compound	symmetry	case	theory	remark	result	measured
rhombohedral LaAlO3	-	(11-20) plane strained biaxially by +1%	DFT-PBEsol	-	cell volume per atom 10.9 Å3/atom	unstrained LaAlO3 (R-3c): volume 10.85 Å³/atom (diffraction)
Hf2Zr2NbO10	R-3m	-	AM05	doubtful	density of electronic states g(E) within roughly 0.4 eV on either side of the Fermi level 0.266 states/eV per atom	-
anatase (TiO2)	-	+1% [110] uniaxial strain	DFT-PBE	-	cell volume per atom 11.7 Å3/atom	unstrained TiO2 (I41/amd): volume 11.37 Å³/atom (298 K, diffraction)
CdZnSSe	R3m	-	DFT-PBE	-	theoretical direct gap Eg,dir 1.037 eV	Cd0.5Zn0.5S0.5Se0.5 (wurtzite, P63mc): band gap 2.45 eV (film, 300 K, optical transmission)